First-principles data

Zn₃SiGe₂P₆ (space group C2, No. 5) by LDA → atomic volume 19 Å^3/atom
TiNbRh₄Al₂ (space group Pmm2, No. 25) by PBEsol → atomic volume 14 Å^3/atom
BaCuSn (space group P4/nmm, No. 129) by LDA → atomic volume 26 Å^3/atom
MgHg₅Se₄Te₂ (space group P3m1, No. 156) by LDA → atomic volume 30 Å^3/atom
cubic lithium antimonide, biaxially strained by +1% in the (001) plane by PBEsol → atomic volume 17 Å^3/atom [experimental value: unstrained Li3Sb (Fm-3m): volume 17.64 Å³/atom (diffraction)]
CsVOBrCl3 (space group P1), -1% biaxial strain in the (100) plane by LDA → atomic volume 25 Å^3/atom
RuIrGa2 (space group P4/mmm) by PBEsol → atomic volume 14 Å^3/atom
YAgSSe (space group R-3m) by HSE06 → atomic volume 23 Å^3/atom